Calculated properties

DFT-HSE06 predicts that MoHg7As6P6O (space group P1) has a calculated minimum direct band gap of 0.82 eV.

DFT-HSE06 gives Mo12TiZr5O47Se (space group #1) a calculated minimum direct band gap of 2.55 eV and a calculated band gap with SOC of 2.47 eV.

DFT-HSE06 gives MgZn2O3 (space group Cmc21) a calculated minimum direct band gap of 3.46 eV. In experiments on MgZn2O3 (alloy, P63mc), the band gap is 3.99 eV (film, optical transmission).

DFT-HSE06 gives wolframite-type MgWO4 (space group P2/c) a calculated minimum direct band gap of 4.93 eV and a calculated band gap with SOC of 4.85 eV. In the lab, it shows an optical gap of 4.17 eV (at an unstated temperature, by ultraviolet–visible spectroscopy, on a sample made by solid-state reaction) and a band gap of 4.06 eV (wolframite, direct, optical absorption).